DFT results

Dy4Zr3SnO14 [R-3m] was studied in hybrid DFT (HSE06) (remark: 4f levels left out), where its calculated E_g^dir equals 4.83 eV.
A neutral S vacancy in Cu2GeTe2S [Imm2] (S-rich) was studied in r²SCAN+rVV10, where its formation energy equals 2.0 eV.
Rb2UO4 [I4/mmm] was studied in DFT (r2SCAN), where its compression modulus equals 59 GPa.
Within DFT (r2SCAN), the (001) facet of stannite-type Cu2FeGeSe4 (remark: may be polar) is found to have a γ_surf of 0.8 J/m^2.
The (103) facet of SrNi2As2 [I4/mmm] (no spin) was studied in r²SCAN+rVV10, where its γ_surf equals 0.8 J/m^2.
Hf2Mn3Ge [P63/mmc] (double counting: fixed, kelvin: 600) was studied in r²SCAN+DMFT at 600 K with a fixed double counting, paramagnetic, where its DMFT gap in the paramagnetic phase equals 0.0 eV.
Within r²SCAN+rVV10, La4Pd3GeSb8 [P-42m] (no spin) is found to have a volumetric mass density of 7.83 g/cm3, a cohesive energy per atom of 4.45 eV/atom and a DOS at the Fermi level of 0.339 per eV per atom.
The (001) facet of ordered Sc2Te2.5Se0.5 [C2/m] was studied in r²SCAN+rVV10, where its γ_surf equals 0.5 J/m^2.
Within DFT (r2SCAN), the (001) surface of Zn16PSe15 [Cm] is found to have a γ_surf of 0.4 J/m^2.
Within r²SCAN+rVV10, the (01-18) facet of Sr2N [R-3m] is found to have a γ_surf of 0.7 J/m^2.
Within r²SCAN+rVV10, the (10-1) facet of Ag3SnTe3 [P21/c] is found to have a γ_surf of 0.3 J/m^2.
Within DFT (r2SCAN), ordered Mg0.2Zn0.8S [P3m1] is found to have a mean atomic volume of 20 A^3/atom.
The (111) surface of LaIn3 [Pm-3m] was studied in RPBE, where its DFT-RPBE adsorption energy E_ad of molecularly adsorbed H2 equals -0.07 eV.
RbNaS [P4/nmm] was studied in r²SCAN+rVV10, where its calculated band-gap energy equals 3.0 eV.
Within DFT (r2SCAN), CsAg2In [Pmmn] is found to have a volumetric mass density of 5.68 g/cm3, an energy relative to competing phases of 47 meV/atom, a cohesive energy per atom of 2.29 eV/atom and a DOS at the Fermi level of 0.41 per eV per atom.
The point defect Co_{B} in zinc-blende BN was studied in the study of a defect (r²SCAN, against HSE06's band edges), where its defect formation energy at mid-gap under the most favorable growth conditions equals 5.51 eV.
The (0001) surface of MnCoGe [P63mc] was studied in DFT (r2SCAN), where its r2SCAN-calculated carbon adsorption energy ΔE_C equals 2.968 eV, its CH3 adsorption energy using the regularized-restored SCAN (r²SCAN) functional equals 0.60 eV and its r2SCAN adsorption energy of C relative to that of CH3 equals 2.37 eV.
Ca2AlVO5 [Ima2] was studied in hybrid DFT (HSE06), where its calculated E_g^dir equals 2.83 eV.
Within DFT (r2SCAN), LiCa2Pd3 [R-3m] is found to have a compression modulus of 74 GPa.
Ca2PO3N [Pnma] was studied in hybrid DFT (HSE06), where its mean atomic volume equals 12 A^3/atom.
The (210) facet of Ba2Si [Pnma] was studied in r²SCAN+rVV10, where its γ_surf equals 0.7 J/m^2.
Within r²SCAN+rVV10, without spin-orbit coupling, at 300 K, SrGaAlSe4 [P4/nbm] is found to have an electron effective mass for density of states calculations of 0.35 m0 and a density of states effective mass of holes m_dh of 2.69 m0.
A neutral N vacancy in Pr2MnN3 [Immm] (N-rich) was studied in r²SCAN+rVV10, where its formation energy equals 0.8 eV.
InGe7F32 [I-43m] was studied in optB86b-vdW (remark: the magnetic order is undecided), where its maximum atomic magnetic moment μ_max equals 0.20 μ_B, its net magnetization equals 0.02 T, its absolute value of the spin polarization at E_F equals 100 % and its E(lowest non-FM order) − E(FM) equals 3 meV per magnetic atom.
The (001) surface of TiS3 [P21/m] was studied in band alignment (HSE06, as a correction to r²SCAN+rVV10), where its minimum band offset relative to CdTe (HSE06) equals -0.61 eV, its hole barrier height Φ_h from CdTe (HSE06, most stable facet) equals 0.13 eV and its ΔE_c relative to CdTe (HSE06, most stable surface) equals -0.61 eV.
zincospiroffite (Zn2Te3O8) was studied in hybrid DFT (HSE06), where its calculated band-gap energy equals 4.8 eV. As measured, it has a band gap of 3.75 eV (single crystal, optical absorption).
Within DFT (r2SCAN), full-Heusler Ru2MnSn is found to have a G of 109 GPa and a Young's modulus (Y) of 277 GPa.
SmHfF7 [P21] was studied in r²SCAN+rVV10, where its degree of flatness of the equilibrium particle shape equals 1.597 and its area fraction of the dominant facet family in the Wulff shape equals 46 %.
Within RPBE, the (101) surface of ScCoGe [Pnma] (remark: on (101), with the saddle 0.45 eV below the gas) is found to have a dissociative adsorption barrier of gas-phase H2O (RPBE) of 0.00 eV.
Sr2Ta2O7 [Cmcm] (start: r²SCAN) was studied in GW (G0W0 from r²SCAN), where its calculated band-gap energy equals 5.1 eV. As measured, it has a band gap of 4.6 eV.
Pu8P4HCl8 [R3m] was studied in r²SCAN+rVV10, where its ΔE_f equals -1.9 eV/atom.
Ag17In9 [Cm] (compare: mixture) was studied in LDA against the same mixture relaxed again, where its energy above the competing phase assemblage in the local-density approximation equals 2 meV/atom.